InGaAl₂S₅O in P1, triclinic, -3% (001) biaxial strain | DFT (PBEsol) | lattice constant a 7.086 Å | b-axis lattice constant 7.525 Å | lattice parameter c 7.918 Å | density 3.824 g cm⁻³ | average nearest-neighbor distance ⟨dNN⟩ 2.141 Å | distance from indium to the closest atom in its first coordination shell 2.081 Å
TaNi2 in I4/mmm | DFT (PBE) | lattice constant a 3.174 Å | lattice parameter c 7.900 Å | density 12.45 g cm⁻³ | average nearest-neighbor distance ⟨dNN⟩ 2.600 Å; vs expt.: a = 3.154, c = 7.905 Å (diffraction)
Ni2GeSi in Pmc21, -1% uniaxial strain along [010] | DFT (PBEsol) | lattice constant a 3.412 Å | b-axis lattice constant 5.584 Å | lattice parameter c 5.221 Å | density 7.282 g cm⁻³ | average nearest-neighbor distance ⟨dNN⟩ 2.291 Å | distance from silicon to the closest atom in its first coordination shell 2.267 Å
InGaAl2Sb4 in P1, Cm order with 46% unlike pairs | DFT (PBE) | lattice constant a 4.471 Å | b-axis lattice constant 7.729 Å | lattice parameter c 7.757 Å | density 4.766 g cm⁻³ | average nearest-neighbor distance ⟨dNN⟩ 2.708 Å
SnC₃ in P4̄m2, tetragonal | DFT (PBE) | lattice constant a 2.985 Å | lattice parameter c 4.671 Å | density 6.173 g cm⁻³ | average nearest-neighbor distance ⟨dNN⟩ 1.811 Å
Zn₅S₃Se₂ in R3m, rhombohedral | DFT (PBEsol) | lattice constant a 3.865 Å | lattice parameter c 47.48 Å | density 4.711 g cm⁻³ | average nearest-neighbor distance ⟨dNN⟩ 2.344 Å | distance from selenium to the closest atom in its first coordination shell 2.405 Å | longest Se–X distance (X = first-shell neighbor) 2.441 Å
ZrTiO4 in Cmmm, +1% biaxial strain in the (001) plane | DFT (PBE) | lattice constant a 6.775 Å | b-axis lattice constant 6.847 Å | lattice parameter c 3.113 Å | density 4.670 g cm⁻³ | average nearest-neighbor distance ⟨dNN⟩ 2.017 Å | distance from titanium to the closest atom in its first coordination shell 1.999 Å; vs expt.: unstrained ZrTiO4 (orthorhombic, Pbcn): density = 5.15 g/cm³ (theoretical density from unit cell)
MoSn₂S₆ in C2/m, monoclinic, -1.2% (001) biaxial strain | rev-vdW-DF2 | lattice constant a 12.87 Å | b-axis lattice constant 3.488 Å | lattice parameter c 8.618 Å | density 4.591 g cm⁻³ | average nearest-neighbor distance ⟨dNN⟩ 2.481 Å | distance from tin to the closest atom in its first coordination shell 2.546 Å
manganese disulphide in Fd3̄m, cubic, ferromagnetic | DFT (PBEsol) | lattice constant a 9.343 Å | density 3.878 g cm⁻³ | average nearest-neighbor distance ⟨dNN⟩ 2.301 Å; vs expt.: MnS2 (hauerite, Pa-3): density = 3.46 g/cm³ (from specific gravity)
Bi2RuFeO6 in R3, -1% biaxial strain in the (0001) plane | DFT (PBEsol) | lattice constant a 5.562 Å | lattice parameter c 13.56 Å | density 9.203 g cm⁻³ | average nearest-neighbor distance ⟨dNN⟩ 2.061 Å | distance from ruthenium to the closest atom in its first coordination shell 2.014 Å | longest Ru–X distance (X = first-shell neighbor) 2.021 Å
elemental selenium in P3₁21, trigonal | PBE+D3(BJ) | lattice constant a 4.052 Å | lattice parameter c 5.133 Å | density 5.390 g cm⁻³ | average nearest-neighbor distance ⟨dNN⟩ 2.445 Å | distance from selenium to the closest atom in its first coordination shell 2.445 Å | longest Se–X distance (X = first-shell neighbor) 2.445 Å; vs expt.: a = 4.36 Å (γ, hexagonal), density = 4.8 g/cm³ (hexagonal, 300 K)
Cu2InAlO4 in C2/m | DFT (PBEsol) | lattice constant a 11.50 Å | b-axis lattice constant 3.048 Å | lattice parameter c 5.410 Å | density 5.889 g cm⁻³ | average nearest-neighbor distance ⟨dNN⟩ 1.884 Å | β (conventional cell) 98.25 degrees
WAg in Cmmm, orthorhombic | DFT (PBEsol) | lattice constant a 3.027 Å | b-axis lattice constant 4.384 Å | lattice parameter c 4.853 Å | density 15.04 g cm⁻³ | average nearest-neighbor distance ⟨dNN⟩ 2.664 Å
Ga₅P₂Bi₃ in Imm2, orthorhombic | DFT (PBE) | lattice constant a 4.263 Å | b-axis lattice constant 21.64 Å | lattice parameter c 6.027 Å | density 6.198 g cm⁻³ | average nearest-neighbor distance ⟨dNN⟩ 2.536 Å | distance from bismuth to the closest atom in its first coordination shell 2.724 Å
L12 Fe₃Ga in Pm3̄m, cubic | DFT (PBE) | lattice constant a 3.656 Å | density 8.062 g cm⁻³ | average nearest-neighbor distance ⟨dNN⟩ 2.585 Å; vs expt.: a = 3.701 Å (diffraction)
PrNi₂C₂ in Fddd, orthorhombic | DFT (PBE) | lattice constant a 5.881 Å | b-axis lattice constant 9.014 Å | lattice parameter c 9.203 Å
PtS2 in P-3m1 | PBE+D3(BJ) | lattice constant a 3.579 Å | lattice parameter c 4.674 Å | density 8.302 g cm⁻³ | average nearest-neighbor distance ⟨dNN⟩ 2.392 Å | distance from platinum to the closest atom in its first coordination shell 2.392 Å | longest Pt–X distance (X = first-shell neighbor) 2.392 Å; vs expt.: a = 3.54, c = 5.02 Å (CdI2 type (C6)), density = 7.85 g/cm³ (hexagonal, 298 K)
In2GaAlP4 in P-4m2, +1% biaxial strain in the (001) plane | DFT (r2SCAN) | lattice constant a 4.047 Å | lattice parameter c 11.29 Å | density 4.044 g cm⁻³ | average nearest-neighbor distance ⟨dNN⟩ 2.433 Å | distance from phosphorus to the closest atom in its first coordination shell 2.394 Å | longest P–X distance (X = first-shell neighbor) 2.542 Å
dihydrogen monoxide in P4₂nm, tetragonal, +2.4% [001] uniaxial strain | r2SCAN+D3(BJ) (remark: doubtful) | lattice constant a 3.318 Å
Mn₂Fe₃ in Fmmm, orthorhombic, -3.6% (001) biaxial strain | DFT (PBEsol) | lattice constant a 2.659 Å | b-axis lattice constant 3.760 Å | lattice parameter c 20.35 Å | density 9.053 g cm⁻³ | average nearest-neighbor distance ⟨dNN⟩ 2.303 Å | distance from iron to the closest atom in its first coordination shell 2.303 Å
HfTi3O8 in C222 | DFT (PBEsol) | lattice constant a 5.397 Å | b-axis lattice constant 9.840 Å | lattice parameter c 5.403 Å | density 5.209 g cm⁻³ | average nearest-neighbor distance ⟨dNN⟩ 1.937 Å
ScInN₂ in C2/m, monoclinic, -1% (001) biaxial strain | DFT (PBEsol) | lattice constant a 13.96 Å | b-axis lattice constant 3.215 Å | lattice parameter c 6.445 Å | density 6.648 g cm⁻³ | average nearest-neighbor distance ⟨dNN⟩ 2.235 Å | distance from indium to the closest atom in its first coordination shell 2.259 Å
Y₂InGaO₆ in R3, rhombohedral | DFT (PBEsol) | lattice constant a 5.494 Å | lattice parameter c 14.60 Å | density 5.983 g cm⁻³ | average nearest-neighbor distance ⟨dNN⟩ 2.077 Å | distance from yttrium to the closest atom in its first coordination shell 2.163 Å | longest Y–X distance (X = first-shell neighbor) 2.360 Å
ScPb₂TaS₆ in Fm3̄m, cubic | DFT (PBE) | lattice constant a 9.807 Å | density 5.863 g cm⁻³ | average nearest-neighbor distance ⟨dNN⟩ 2.631 Å
TiCo₂NiSi₂ in Pmc2₁, orthorhombic, +1.5% [100] uniaxial strain | DFT (PBEsol) | lattice constant a 3.569 Å | b-axis lattice constant 7.507 Å | lattice parameter c 5.133 Å | density 6.777 g cm⁻³ | average nearest-neighbor distance ⟨dNN⟩ 2.346 Å | distance from titanium to the closest atom in its first coordination shell 2.489 Å
Hf₂Nb₃N₅ in R3̄m, rhombohedral | DFT (r2SCAN) | lattice constant a 3.153 Å | lattice parameter c 38.64 Å | density 10.57 g cm⁻³ | average nearest-neighbor distance ⟨dNN⟩ 2.219 Å | distance from niobium to the closest atom in its first coordination shell 2.215 Å | longest Nb–X distance (X = first-shell neighbor) 2.261 Å
Mn4PbO8 in C2/m | PBE+U | lattice constant a 12.54 Å | b-axis lattice constant 3.211 Å | lattice parameter c 10.20 Å | β (conventional cell) 123.8 degrees
Ga₃AlP₂As₂ in Amm2, orthorhombic, +2.4% [010] uniaxial strain | DFT (PBE) | lattice constant a 3.974 Å | b-axis lattice constant 8.140 Å | lattice parameter c 11.13 Å | density 4.132 g cm⁻³ | average nearest-neighbor distance ⟨dNN⟩ 2.425 Å | distance from aluminum to the closest atom in its first coordination shell 2.398 Å
MgBeS4 in P21/c | DFT (PBE) | lattice constant a 5.808 Å | b-axis lattice constant 5.851 Å | lattice parameter c 5.859 Å | density 2.695 g cm⁻³ | average nearest-neighbor distance ⟨dNN⟩ 2.213 Å | β (conventional cell) 90.29 degrees
SmMn4GeSi in Pnnm | DFT (PBE) | lattice constant a 6.885 Å | b-axis lattice constant 15.14 Å | lattice parameter c 3.919 Å
NiAs-type chromium(II) telluride, ferromagnetic | DFT (PBEsol) | lattice constant a 4.057 Å | lattice parameter c 6.040 Å | density 6.929 g cm⁻³ | average nearest-neighbor distance ⟨dNN⟩ 2.787 Å; vs expt.: CrTe (NiAs-type hexagonal, P63/mmc): a = 3.997, c = 6.222 Å
BaCo₂As₄ in Fddd, orthorhombic | DFT (PBE) | lattice constant a 5.748 Å | b-axis lattice constant 9.943 Å | lattice parameter c 20.92 Å